Simulation summary

At the MACE-MPA-0 (machine-learned potential) level, Bi2 Sb2 Se3 Te3 (C2/m) shows a formation energy of -0.28 eV/atom.
According to PBE+rVV10L, In3 O6 Ti1 (R3) (remark: doubtful: it includes the strain energy of another functional's geometry) has an energy of mixing from In2O3 and Ti2O3 in the R-3c structure of 38.18 meV/atom.
At the hybrid DFT (HSE06) level, the (111) face of red copper oxide (Pn$\bar{3}$m) (9.9 Å slab) shows an electron affinity of 3.92 eV. In experiments on Cu2O (cuprite, Pn-3m), the electron affinity is 3.1 eV (300 K, approximate).
At the DFT (LDA) level, elemental iron (Im$\bar{3}$m) shows a volume of 10.4 Å³/atom. Experiment gives Fe (Im-3m) a volume of 11.78 Å³/atom (diffraction).
According to DFT (PBEsol), TiMoN2 (P3m1) has a density of states within about 0.4 eV of the Fermi level of 0.487 states/eV per atom.
At the DFT (PBEsol) level, the (110) surface of CdO (F-43m) (3.6 Å film) shows an ionization energy of 5.76 eV.
According to DFT (PBEsol), the (010) face of indium(II) selenide (Pnnm) (11.1 Å slab) has a mean distance to the nearest neighbour of 2.715 Å, a distance between the film's outermost nuclei of 8.330 Å and a shortest distance between two atoms of 2.651 Å.
At the DFT (PBE) level, a sheet of Al4Ga2Te3Se3 (remark: doubtful) shows an ionization energy of 5.29 eV.
At the PBEsol+U level, Hg1 Mn1 O3 (Pm$\bar{3}$m) (remark: doubtful) shows a density of states within about 0.4 eV of the Fermi level of 0.351 states/eV per atom and a spin polarisation near the Fermi level of 20.43 %.
At the DFT (PBEsol) level, the (110) face of rock-salt potassium hydride (4.0 Å slab) shows a distance between the film's outermost nuclei of 1.734 Å and a shortest distance between two atoms of 2.562 Å.
According to DFT (PBE), spinel CdCr2S4 (Fd-3m) has a formation energy of -0.72 eV/atom.
According to DFT (PBE), the (10$\bar{1}$0) face of Al6 C3 S2 Se1 (P31m) (15.5 Å slab) has an electron affinity of 3.17 eV.
According to PET-OMat-S (machine-learned potential), a neutral missing N atom (v$_{N}$) in willemite-II trisilicon tetranitride (I$\bar{4}$3d) (28-atom supercell, N-rich conditions) has a formation energy of 4.54 eV.
According to DFT (LDA), Bi1 Ge2 Sb3 Te8 (Pm) (remark: doubtful: it includes the strain energy of another functional's geometry) has a formation energy of -0.10 eV/atom.
At the DFT (PBEsol) level, Al1 Ga4 N8 Sc1 Y2 (C2/m) shows a volume of 10.9 Å³/atom.
According to DFT (PBE), the (010) face of Co1 Fe1 (Cmmm) (12.1 Å slab) has a work function of 4.84 eV.
According to DFT (LDA), a (100) film of CaCO (about 9 Å thick, with Ge for the outermost C) has a work function of 3.94 eV.
At the HSE06@PBE level, the (11-20) surface of α-GeTe (R3m) (8.3 Å film) shows an electron affinity of 3.87 eV. In the lab, GeTe (R3m) shows an electron affinity of 4.2 eV (2e+20 carriers per cm³, from Al-Al2O3-GeTe junction, tunnelling).
According to DFT (PBEsol), the (100) surface of ZrO2 (Pca21) (10.6 Å film) has an ionization energy of 7.13 eV.
At the DFT (r2SCAN) level, the (110) face of 3C-carborundum (H-passivated thin film, t = 6.2 Å) shows a distance between the film's outermost nuclei other than H of 4.604 Å and a shortest distance between two atoms other than H of 1.868 Å.
At the SevenNet-0 (machine-learned potential) level, hexagonal lanthanum sesquioxide (P$\bar{3}$m1) shows a formation energy of -3.47 eV/atom. Measurements on it find a formation enthalpy of -1794.1 kJ/mol (298 K).
According to DFT (PBEsol), Lu1 O3 Y1 (P3m1) has a lattice constant a of 3.583 Å and a lattice constant c of 5.716 Å.
According to DFT (LDA), the (001) face of Ge1 O4 Si1 (P$\bar{4}$2$_1$m) (11.2 Å slab) has an ionization energy of 6.55 eV.
At the DFT (PBE) level, the (11$\bar{2}$0) face of calcium carbodiimide (R$\bar{3}$m) (7.4 Å slab) shows a surface energy of 0.60 J/m2.
At the r2SCAN+rVV10 level, a 2D sheet of Bi2 S1 Se2 (R$\bar{3}$m) (layer number N = 1) shows an electron affinity of 4.97 eV.
At the DFT (PBE) level, Al3 B2 In1 N6 (P1) shows a volume of 10.3 Å³/atom.
According to DFT (PBEsol), a neutral missing Si atom (v$_{Si}$) (10-fold site) in Co1 Ni1 Si4 (R$\bar{3}$m) (24 atoms per supercell) has a mean outward shift of the defect site's first shell of neighbours of -0.003 Å and a largest shift of a host atom of 0.021 Å.
At the DFT (PBE) level, O4 Sn1 Ti1 (Pmn2$_1$) shows a density of 5.480 g/cm³, a mean distance to the nearest neighbour of 2.008 Å, a lattice constant a of 3.104 Å, a lattice constant b of 9.501 Å, a lattice constant c of 4.738 Å and a mean distance from Ti to its 6 nearest neighbours of 1.994 Å.
At the DFT (PBE) level, a neutral missing Li atom (v$_{Li}$) in Li1 Na1 Nb1 O6 Ta1 (R3) (40 atoms per supercell) shows a net spin moment of the cell of 0.989 μB and a largest spin moment on one atom of 0.074 μB.
According to DFT (LDA), HfSiC2 (R3m) has a theoretical widest gap near the Fermi level of 1.264 eV and a theoretical gap between filled and empty levels of 1.264 eV.
At the vdW-DF level, the (11$\bar{2}$0) face of Al1 Ga1 N2 (P3m1) (7.9 Å slab) shows an electron affinity of 3.46 eV.
According to PBEsol+D3(BJ), the (11$\bar{2}$0) face of Hg2 Mg1 S1 Te2 (P3m1) (4.5 Å slab) has an ionization energy of 5.49 eV.